Simulation summary

MACE-MPA-0 (machine-learned potential) run on TaCuAl [Amm2], neutral Al vacancy (next to 2 Al, 4 Cu and 6 Ta), 36-atom cell, from the pure elements finished: formation energy = 2.62 eV
RPBE run on ordered InTe0.5S0.5(100) surface [Pmn21], 4.2 Å film finished: ionization potential = 5.22 eV
MEAM (force field) run on Si3C5 [P-43m] finished: volume = 8.5 Å³ per atom
r2SCAN run on CoCuAl [F-43m] finished: density of states within about 0.2 eV of the Fermi level = 1.199 states/eV per atom, mean Fermi velocity = 2.521 10⁵ m/s, spin polarisation near the Fermi level = -65.94 %, largest spin moment on one atom = 1.406 μB
r2SCAN+rVV10 run on Ti2CN(10-10) surface [R-3m], 3.5 Å film finished: density of states within about 0.2 eV of the Fermi level = 0.339 states/eV per atom
HSE06 run on ordered Zr0.5Ti0.5O2(100) surface [I-4m2], 5.9 Å film finished: calculated smallest direct gap = 4.303 eV [experiment: bulk Zr0.5Ti0.5O2 (alloy, Pbcn): band gap 3.65 eV (diffuse reflectance at room temperature)]
r2SCAN run on ordered Sn0.25Ge0.375Si0.375 [Pm], Ge_{Sn}^{×} defect (site 1 of 2), 32-atom cell, from the pure elements finished: formation energy = -0.31 eV
PBE run on SnSeS, (110)-oriented slab, about 8 Å thick ({100} on the underlying cubic axes), with O for the outermost S finished: electron affinity = 5.30 eV